PBE+U run on spinel ZnCr2S4 [Fd-3m] finished: net magnetization = 0.9 Bohr magnetons per atom [experiment: saturation moment per atom 0.8571 μB (single crystal, in a saturating field, 1.5 K, pulsed-field magnetisation)]
r2SCAN0 run on blue vitriol (CuSO4·5H2O) finished: net magnetization = 0.0 Bohr magnetons per atom
r2SCANh run on C15 Laves phase CeIr2 finished: net magnetization = 0.3 Bohr magnetons per atom
BEEF-vdW run on Heusler Ni2SnV (remark: in its own antiferromagnetic order) finished: net magnetization = 0.0 Bohr magnetons per atom
r2SCANh run on Cl2CuO2Sr2 [I4/mmm] (remark: in its own antiferromagnetic order) finished: net magnetization = 0.0 Bohr magnetons per atom
DFT (PBE) run on hexagonal Laves phase Os2Y finished: net magnetization = 0.0 Bohr magnetons per atom
vdW-DF-cx run on ilmenite-type MnO3Ti (remark: in its own antiferromagnetic order) finished: net magnetization = 0.0 Bohr magnetons per atom
rev-vdW-DF2 run on filled skutterudite CeFe4P12 finished: net magnetization = 0.0 Bohr magnetons per atom
revPBE run on Ni2TiIn [Fm-3m] finished: net magnetization = 0.0 Bohr magnetons per atom
r2SCANh run on perovskite DyFeO3 (remark: in its own antiferromagnetic order; 4f moments left out) finished: net magnetization = 0.0 Bohr magnetons per atom
revPBE+D3 run on O18Se5Sr2V3 [Pnma] (remark: in its own antiferromagnetic order) finished: net magnetization = 0.0 Bohr magnetons per atom
PBE+U run on FeLa4Sb2Se10 [Pbcm] (remark: in its own antiferromagnetic order) finished: net magnetization = 0.0 Bohr magnetons per atom
revTPSS run on KO10V4 [Cmcm] finished: net magnetization = 0.1 Bohr magnetons per atom
PBE+D3 run on full-Heusler HfInPd2 finished: net magnetization = 0.0 Bohr magnetons per atom
r2SCAN+rVV10 run on EuOs4Sb12 [Im-3] finished: net magnetization = 0.3 Bohr magnetons per atom [experiment: saturation moment per atom 0.353 μB (filled skutterudite, single crystal, printed per Eu)]
LAK run on calcite-type CNiO3 (remark: in its own antiferromagnetic order) finished: net magnetization = 0.0 Bohr magnetons per atom
DFT-LDA run on EuPd2Si2 [I4/mmm] (remark: in its own antiferromagnetic order) finished: net magnetization = 0.0 Bohr magnetons per atom
HSE06+D3 run on Ge3Zr5 [P6_3/mcm] finished: net magnetization = 0.0 Bohr magnetons per atom
rVV10 run on half-Heusler BiGdPd (remark: in its own antiferromagnetic order) finished: net magnetization = 0.0 Bohr magnetons per atom
rVV10 run on Heusler Rh2MnSn [Fm-3m] (remark: in its own antiferromagnetic order) finished: net magnetization = 0.0 Bohr magnetons per atom [experiment: saturation moment per atom 0.775 μB (L2_1)]
vdW-DF2 run on MgCr2O4 [Fd-3m] (remark: in its own antiferromagnetic order) finished: net magnetization = 0.0 Bohr magnetons per atom
DFT (PBE) run on Nd3Te4 [I-43d] (remark: 4f moments left out) finished: net magnetization = 0.0 Bohr magnetons per atom
DFT-LDA run on Ba2CoO6W [Fm-3m] (remark: in its own antiferromagnetic order) finished: net magnetization = 0.0 Bohr magnetons per atom [experiment: saturation moment per atom 0.21 μB (in a saturating field, 1.6 K, pulsed-field magnetization)]
revPBE run on blythite (Mn5O12Si3) finished: net magnetization = 0.1 Bohr magnetons per atom